crystal  symmetry  system  theory  remark  volume [Å³ per atom]  experiment
tetragonal CO2  P4_2/mnm  under 0.5 GPa pressure  HSE06+D3  doubtful: two programs disagree under rVV10  14  CO2 (Pa-3) at ambient pressure: volume = 14.82 Å³/atom (150 K, diffraction)
orthorhombic MgLaNO  Pca2_1  -  SevenNet-0 (machine-learned potential)  -  16  -
C2H4O2SSe  Pc  at 1.5 GPa  r²SCAN+D3(BJ)  -  11  C2H4O2SSe (Pc) at ambient pressure: volume = 11.87 Å³/atom (173 K, diffraction)
orthorhombic ordered Ge0.5Sn0.5Se0.75Te0.25  Amm2  -  r²SCAN+rVV10  -  26  -